First-principles data

## hexagonal InNi₄ (P6̄m2, #187), constrained to the Cu₄In lattice
GGA-PBEsol results
mean nearest-neighbour distance: 2.573 angstrom
avg. NN distance at the Ni site (12 neighbors): 2.674 angstrom

## alpha-O₈P₂Sr₃ (R3̄m, #166), biaxially strained by +0.8% in the (0001) plane
GGA-PBE results
volume per atom: 13.2 Å³/atom
measured: unstrained O8P2Sr3 (R-3m): volume 12.76 Å³/atom (diffraction)

## cubic ordered CdTe₀.₇₅Se₀.₂₅ (P4̄3m, #215)
r²SCAN results
volume per atom: 33.6 Å³/atom

## tetragonal ordered PbHf₀.₅Ti₀.₅O₃ (P4mm, #99)
MS2 results
effective mass of electrons: 0.31 m_0

## ordered Hf₀.₅Zr₀.₅Se₅, 2D sheet, both in-plane lattice constants changed by -0.5%
GGA-PBEsol results
workfunction: 4.95 eV

## trigonal K₁.₅Na₀.₅CrO₄, P = 6 GPa
SCAN results
calculated Eg: 3.13 eV

## wurtzite silicon carbide, wurtzite starting geometry
PET-MAD-S 1.6 (machine-learned potential) results
structural energy difference relative to the R3m form: 9.05 meV per atom

## rutile (titanium dioxide), uniaxial ε_[001] = +2%, ε⊥ = 0
GGA-PBE results
energy difference ΔE with respect to the unstrained lattice: 5.664 meV per atom
tension-positive uniaxial stress: 8.807 GPa

## rhombohedral ordered Ga₀.₂Sc₀.₆Al₀.₂N (R3m, #160)
MACE-MPA-0 (machine-learned potential) results
volume per atom: 10.5 Å³/atom

## trigonal BiGeSb₃Te₇ (P3m1, #156), biaxially strained by +0.5% in the (0001) plane
PBE0@PBE results
remark: doubtful: the step to a band edge, which was taken from another method's bands, may not hold here
calculated lowest direct bandgap: 0.767 eV

## trigonal cesium hexafluorozirconate (Cs₂ZrF₆) (P3̄m1, #164)
GGA-PBEsol results
remark: doubtful
mean nearest-neighbour distance: 2.251 angstrom
avg. NN distance at the Zr site (6 neighbors): 2.014 angstrom

## orthorhombic IrNiW₂ (Pmm2, #25)
GGA-PBE results
volume per atom: 14.4 Å³/atom

## monoclinic B₄CoFe₂Ni (Pm, #6), biaxially strained by +1% in the (010) plane
GGA-PBEsol results
distance from cobalt to the furthest atom in its first coordination sphere: 2.139 angstrom
strain perpendicular to the (010) plane: -1.034 %

## FeB-type titanium monosilicide
PW91 results
DOS within ~0.2 eV of EF: 0.300 states/eV per atom

## monoclinic lanthanum lutetium oxide (LaLuO₃) (C2/m, #12)
GGA-PBEsol results
effective mass of electrons: 1.18 m_0

## orthorhombic iron carbide (Fe₃C) (Cmcm, #63), P = 6 GPa
r2SCAN+rVV10 results
DOS within ~0.2 eV of EF: 0.617 states/eV per atom
spin polarization near the Fermi level: -36.25 %
largest local magnetic moment (spin contribution): 2.266 Bohr magnetons